Compound & Space group & Case & Method & Remark & Highest Γ-point phonon frequency [cm⁻¹] & lab value \\
\hline
sodium chloride & - & - & GGA-PBEsol & without LO-TO splitting & 167 & NaCl (Fm-3m): highest zone-centre phonon 164 cm⁻¹ (film, far-infrared transmission) \\
KLaSn$_2$O$_6$ & Amm2, no. 38 & lattice fixed to that of KLaTi$_2$O$_6$ & GGA-PBEsol & without LO-TO splitting & 963 & - \\
cobalt(II) selenide & P6$_3$/mmc, no. 194 & - & PET-OMat-S (machine-learned potential) & without LO-TO splitting & 223 & - \\
SnSi4C5 & I-4m2 & - & GGA-PBE & without LO-TO splitting & 868 & - \\